First-principles data

Formula & Symmetry & System & Method & Remark & Work function [eV] & experimental value \\
\hline
rhombohedral GeSe & - & two-dimensional (2D) nanosheet, 3L & LDA & doubtful & 4.00 & GeSe (Pnma): work function = 5.27 eV (photoemission) \\
Mn(111) surface & Fm$\bar{3}$m & 18.2-Å-thick slab & RPBE & doubtful & 4.70 & Mn (I-43m): work function = 3.8 eV (photoelectric) \\
NbSe2 & - & sheet, under -0.75% of biaxial strain in its plane & GGA-PBE & - & 5.42 & - \\
hexagonal Nb2MoCN2 & No. 187 & (11-20) surface plane, 5.9 Å film & r²SCAN & - & 4.13 & - \\
tetragonal MoO$_{2}$(001) surface & - & 6.4-Å-thick slab & GGA-PBE & - & 4.63 & MoO2 (P21/c): work function = 5.9 eV (photoemission spectroscopy) \\
TiGeSi(110) surface & F222 & 4.3-Å-thick slab & GGA-PBE & doubtful & 3.90 & - \\
C54 TiSi2 & Fddd & (001) surface, 17.0 Å film & GGA-PBEsol & - & 3.72 & TiSi2 (Fddd): work function = 4.1 eV \\
TiPt$_{3}$ & - & film, in (111) orientation,, ~9 Å thick, outermost Pt replaced by Pd & rVV10 & - & 5.26 & - \\
VNbS$_{4}$(010) surface & Cmmm & 4.1-Å-thick slab & GGA-PBEsol & - & 5.45 & - \\
HfNbS$_{4}$ & P2/m & two-dimensional (2D) nanosheet, 2L & LDA & - & 5.64 & - \\
Ag$_{3}$Sn(100) surface & Pmmn & 7.2-Å-thick slab & GGA-PBEsol & - & 4.51 & - \\
ordered Ta$_{0.5}$Nb$_{0.5}$C(11$\bar{2}$0) surface & R$\bar{3}$m & 7.9-Å-thick slab & GGA-PBEsol & - & 3.99 & - \\
Bi2OS2 & - & P substituting for S (1-fold site) in a sheet, 12.5% P & GGA-PBEsol & doubtful & 5.11 & - \\
LaPtNiSi$_{2}$(100) surface & I4mm & 6.3-Å-thick slab & GGA-PBEsol & - & 4.05 & - \\
Pt(110) surface & Fm$\bar{3}$m & 9.7-Å-thick slab & GGA-PBEsol & - & 5.31 & work function = 5.4 eV ((110) face) \\
HfW & Pm-3m & (110) surface, 7.0 Å film & LDA & - & 4.81 & - \\